Computed values

Compound  Space group  Case  Method  Remark  Volume per atom [Å³/atom]  experiment
NbRuCoAl  P4mm  -0.8% biaxial strain in the (001) plane  PBEsol  -  13.5  -
AlGaN2  P4/mmm  -  PET-MAD-S 1.6 (machine-learned potential)  -  8.8  -
AlB2-type ErSi2  -  -1% biaxial strain parallel to (0001)  PBEsol  -  17.6  -
Bi2TiAlO6  P4/mmm  P = 9 GPa  MACE-MPA-0 (machine-learned potential)  -  11.2  -
cubic LaTiO3  Pm-3m  +2.4% biaxial strain in the (001) plane  WC  -  12.4  unstrained LaTiO3 (Pm-3m): volume = 12.05 Å³/atom (diffraction)
Ba2CuB6O12  R-3  -  PET-OMat-S (machine-learned potential)  -  11.9  -
HfZrWMo3  R3m  +1.5% biaxial strain parallel to (0001)  PBEsol  -  18.0  -
ScIn2GaN4  P3m1  P = 5 GPa  PET-OMAD-S+D3(BJ) (machine-learned potential)  -  13.4  -
NaScMn4As4  C2/m  +1% biaxial strain parallel to (010)  PBEsol  -  15.7  -
1T-HfSe2  -  -  PET-MAD-S 1.6+D3(BJ) (machine-learned potential)  -  25.1  -
LaIn3  Pm-3m  -  PBEsol  -  26.2  -
rock-salt PbTe  -  -  PBEsol  -  33.5  volume = 33.73 Å³/atom (diffraction)
Te  C2/m  -  SevenNet-0 (machine-learned potential)  doubtful  32.7  Te (P3121): volume = 33.94 Å³/atom (diffraction)
PdCu2O4  I4_1/a  -  PBEsol  -  10.3  -
MgF2  Pbcn  -  PBEsol  -  10.8  MgF2 (P42/mnm): volume = 10.73 Å³/atom (diffraction)
GeTiO4  Cmmm  -  r²SCAN  -  9.9  -
NiSnOF5  C2/m  -  PBE+U  -  13.1  -
BaSb2  P2_1/m  -1.5% uniaxial deformation along [010]  PBE  -  36.2  -
Li4NbO4  I4/m  P = 4 GPa  PET-OMAD-S (machine-learned potential)  -  10.1  -
HfZr2TiSe8  Amm2  -  vdW-DF  -  29.0  -
CaC2  I4/mmm  -  LDA  -  14.8  CaC2 (P-1): volume = 16.32 Å³/atom (diffraction)
TaSi3C4  P3m1  -  PET-MAD-S 1.6 (machine-learned potential)  -  11.3  -
Ag2In2PF  P4mm  P = 10 GPa  PET-OMAD-S (machine-learned potential)  -  16.9  -
Ti3Rh5  Pbam  -  MACE-MPA-0 (machine-learned potential)  -  14.6  volume = 14.24 Å³/atom (diffraction)
Li2Zn2GaSb  Pm  -  SevenNet-l3i5 (machine-learned potential)  -  18.6  -
ilmenite-type MgSnO3  R-3  -0.5% biaxial strain parallel to (0001)  SevenNet-0+D3(BJ) (machine-learned potential)  -  11.4  -
FeAl  Pm-3m  -  PBEsol  -  11.5  volume = 12.32 Å³/atom (diffraction)
TiTa2  P-3m1  -  PBE  -  17.9  -
Cd4Te3Se  P-43m  +3% biaxial strain in the (111) plane  PET-OMAD-S (machine-learned potential)  -  33.8  -
InAl2PAs2  I-4m2  at 0.5 GPa  PBEsol  -  23.4  -
Na2ScTe2F  Cmmm  -  PBE  -  26.0  -
Bi2Sb2Se3Te3  Cm  -  PET-MAD-S 1.6+D3(BJ) (machine-learned potential)  -  30.9  -